First-principles data

GGA-PBEsol gives a Mg dopant on an In site (Mg_In) in Ti₃In (#223) (1 in 8) an electronic DOS in a window of about ±0.4 eV centered on the Fermi energy of 1.397 states/eV per atom. GGA-PBEsol predicts that AgAuN2O6 (P2) has an atomic volume of 13 A^3/atom. GGA-PBEsol predicts that RhAl₂Cu₂ (#83) has an atomic volume of 13 A^3/atom. HSE gives a Sn dopant on an As site (Sn_As) (site 2 of 2) in Ga₆P₃As₂Sb (#8) (1 in 6) a calculated max. energy gap near E_F of 0.548 eV and a calculated gap between the highest occupied and lowest unoccupied levels of 0.000 eV. HSE gives MoBr3 (Pmmn) a calculated max. energy gap near E_F of 2.964 eV, a calculated gap between the highest occupied and lowest unoccupied levels of 2.964 eV and a maximum site-projected spin moment of 2.121 μ_B. MS-B86bl predicts that a (100) slab of YFe₄Si₂ (#136) (3.5 Å film) (remark: doubtful) has a spin polarisation near the Fermi level of -6.13 %. r2SCAN+rVV10 predicts that a Sb dopant on an In site (Sb_In) (site 3 of 3) in Pt₃In₂ (#194) (1 in 16) (remark: doubtful: it includes the strain energy of another functional's geometry) has a substitution energy E_sub of 0.7 eV. HSE predicts that a Ru dopant on a Cu site (Ru_Cu) (5-fold site) in alpha-copper(II) orthovanadate (#2) (1 in 6) (remark: doubtful) has a calculated max. energy gap near E_F of 1.196 eV. Measurements on undoped Cu3V2O8 (P-1) find a band gap of 2.18 eV (powder, diffuse reflectance). SCAN+rVV10 gives CaScB4 (P6/mmm) an electronic DOS in a window of about ±0.2 eV centered on the Fermi energy of 0.194 states/eV per atom. HSE06+D3(BJ) predicts that TiZr2TaSe8 (P2/m) has an electronic DOS in a window of about ±0.4 eV centered on the Fermi energy of 0.257 states/eV per atom. HSE predicts that Be2SnGeP4 (I-4) has an electron effective mass of 0.35 m₀. HSE gives a (110) slab of Ir₄CoAl₅ (#123) (4.2 Å film) a calculated VBM–CBM gap of 0.0 eV. DFT-LDA gives a (110) surface slab of IrCoCuAl (about 8 Å thick, with Ru for the outermost Al) an E_vac − E_F of 5.4 eV. HSEsol gives a (001) film of Ba4PtP (about 10 Å thick (on the ordered crystal's own axes), with Rh for the outermost Pt) a calculated VBM–CBM gap of 0.0 eV. mBEEF gives a Te dopant on a S site (Te_S) in Pd₂AgS₃ (#164) (1 in 18) (remark: doubtful: it includes the strain energy of another functional's geometry) a substitution energy E_sub of 0.1 eV. GGA-PBEsol gives GdBiO4 (P21/c) (remark: without LO-TO splitting) a highest optical phonon frequency at Γ of 629 cm⁻¹.